First-principles data

Within PBE, ordered Mg₀.₂Cd₀.₄Zn₀.₄S in R3m (at 4 gigapascals) is found to have a direction-averaged hole mass m_h (harmonic mean) of 0.482 m0.

When K2PtC2 (P-3m1) is measured, a = 5.094, c = 5.227 Å (4 K, neutron powder diffraction). K₂PtC₂ in P-3m1 was studied in PBEsol, where its lattice parameter a equals 5.110 Å, its lattice constant c equals 5.183 Å, its crystal density equals 4.213 g/cm^3 and its average nearest-neighbour interatomic distance equals 2.100 Å.

Within revPBE, LiAg3 in P63/mmc (remark: doubtful) is found to have a D(E) averaged from about 0.2 eV below to about 0.2 eV above E_F of 0.305 states/eV per atom.

Within PBE+D3(BJ), WSeS in Cm (-1% biaxial strain in the (001) plane) is found to have a first-shell S bond distance (max.) of 2.402 Å and a relative change in the (001) interplanar spacing of 0.540 %.

Tl₂SbBi in P4/mmm (+2% [001] uniaxial strain) was studied in optB88-vdW, where its D(E) averaged from about 0.2 eV below to about 0.2 eV above E_F equals 0.523 states/eV per atom and its mean carrier speed at the Fermi energy equals 6.415 10⁵ m/s.

Within PBEsol, NbTiMo₂ in Fm-3m is found to have a bulk modulus of 210 GPa.

ordered Na₀.₅Li₀.₅Mn₂S₄ in F-43m (at 15 gigapascals) was studied in MACE-MPA-0 (machine-learned potential), where its V/N equals 15.5 Å³/atom.

Within MACE-MPA-0 (machine-learned potential), Hf2TaNbC4 in C2/m is found to have a formation energy per atom of -0.86 eV/atom.

Within GW (G₀W₀@PBE), layered LiCoO2 in R-3m (-1.5% biaxial strain in the (11-20) plane) is found to have a calculated E_gap of 2.03 eV.

Within CHGNet 0.3.0 (machine-learned potential), MgCdZnO₃ in P3m1 (+1.5% [1-100] uniaxial strain) is found to have a min. optical phonon freq. at Γ (imag. as negative) of 79.95 cm-1.

ordered Sn₀.₁Si₀.₄Ge₀.₅ in I-4m2 (under biaxial strain of -3.6% in the (001) plane) was studied in HSE06, where its calculated lowest direct band-gap energy E_dir equals 0.941 eV.

ordered SnS₀.₅Se₀.₅ in R-3m was studied in PET-OMat-S (machine-learned potential), where its V/N equals 26.4 Å³/atom.

ordered ScGa₀.₅Al₀.₅O₃ in Cm (+1.5% [100] uniaxial strain) was studied in PBEsol, where its lattice parameter a equals 11.94 Å, its cell length b equals 3.050 Å, its lattice constant c equals 6.335 Å, its crystal density equals 4.263 g/cm^3, its average nearest-neighbour interatomic distance equals 1.925 Å and its d_min(Al–first shell) equals 1.913 Å.

Experimentally, GeSb4Te7 (amorphous) has an optical gap of 0.5 eV (film, optical transmission). Within GLLB-SC, hexagonal GeSb4Te7 in P-3m1 (+2.4% biaxial strain in the (0001) plane) is found to have a calculated E_gap of 0.37 eV.

TaNb₂P₃ in Cm (Cm configuration, 25% heteroatomic pairs) was studied in PET-OMat-S (machine-learned potential), where its formation energy per atom equals -0.96 eV/atom.

PtPb in P63/mmc was studied in revPBE+SOC, where its D(E) averaged from about 0.2 eV below to about 0.2 eV above E_F equals 0.493 states/eV per atom and its mean carrier speed at the Fermi energy equals 7.747 10⁵ m/s.

Within PBE, ZnAl₂P₂I₂ in C2 (under biaxial strain of +1% in the (001) plane) is found to have a lattice parameter a of 8.102 Å, a cell length b of 11.71 Å, a lattice constant c of 5.798 Å, a crystal density of 3.577 g/cm^3, an average nearest-neighbour interatomic distance of 2.441 Å and a d_min(P–first shell) of 2.312 Å.

In the lab, RuS2 (Pa-3) shows a band gap of 1.25 eV (pyrite, n-type). pyrite-type ruthenium disulfide in Pa-3 was studied in HSE06, where its calculated E_gap equals 1.52 eV.

Within PBE, a 2D slab of PbS (lead sulfide) is found to have an ionization potential of 4.54 eV.

GeHfCSn in P3m1 was studied in PET-OMAD-S (machine-learned potential), where its elastic constant C44 equals 33.05 GPa, its ν_VRH equals 0.317, its longitudinal wave velocity of the polycrystalline aggregate equals 4.326 km s⁻¹, its S-wave velocity of the polycrystalline material equals 2.239 km s⁻¹ and its Debye temperature (elastic) equals 278.7 K.

Zr₃MoN₄ in Cmmm (at 12 gigapascals) was studied in r2SCAN, where its V/N equals 11.1 Å³/atom.

Ge2BiSb3Te8 in Cm was studied in rev-vdW-DF2, where its lattice parameter a equals 26.64 Å, its cell length b equals 4.296 Å, its lattice constant c equals 7.501 Å, its crystal density equals 6.766 g/cm^3, its average nearest-neighbour interatomic distance equals 2.994 Å and its lattice angle β of the conventional cell equals 95.57 degrees.

When CoNbO4 (C2/m) is measured, a = 12.129, b = 3.749, c = 6.512 Å (on the paper's own axes). Within PBE+U, CoNbO₄ in C2/m is found to have a lattice parameter a of 12.24 Å, a cell length b of 3.841 Å, a lattice constant c of 6.542 Å and a lattice angle β of the conventional cell of 107.9 degrees.

Within RPBE, Ru₃NiCuAl₃ in Amm2 (under biaxial strain of +0.5% in the (001) plane) is found to have a D(E) averaged from about 0.2 eV below to about 0.2 eV above E_F of 0.947 states/eV per atom.